- ZrTaCSi in No. 160, at 8 GPa: PET-OMAD-S (machine-learned potential) volume 14.0 Å³/atom
- ScPb2SbS6 in Fm-3m: PET-MAD-S 1.6 (machine-learned potential) volume 23.9 Å³/atom
- SnSi3Ge4 in P3m1, +0.5% biaxial strain in the (11-20) plane: GFN1-xTB (tight binding) volume 24.5 Å³/atom
- Tl2Ga2Se3Te in P3m1: PET-MAD-S 1.6+D3(BJ) (machine-learned potential) volume 28.5 Å³/atom
- Pd$_{2}$NBr in No. 77: PET-MAD-S 1.6 (machine-learned potential) volume 20.2 Å³/atom
- La2GeSiO7 in Cm: DFT-PBE volume 15.6 Å³/atom
- Ta4CN3 in R-3m, at 7.5 GPa: DFT-PBEsol volume 10.4 Å³/atom
- ZrO$_{2}$ (zirconia) in No. 137, (110)-plane biaxial strain: +1%: rigid-ion Morse (force field) (remark: doubtful) volume 11.2 Å³/atom; vs expt.: unstrained ZrO2 (P42/nmc): volume 11.13 Å³/atom (diffraction)
- Hf$_{3}$TaN$_{4}$ in No. 166: vdW-DF-cx volume 11.3 Å³/atom
- Pb$_{3}$GeSn$_{2}$ in No. 44, (010)-plane biaxial strain: +3%: MACE-MPA-0 (machine-learned potential) volume 37.6 Å³/atom
- CsTlP$_{2}$S$_{6}$ in No. 44: DFT-PBEsol volume 26.8 Å³/atom
- TiWNi4 in C2/m, +1% biaxial strain in the (010) plane: DFT-PBE volume 12.5 Å³/atom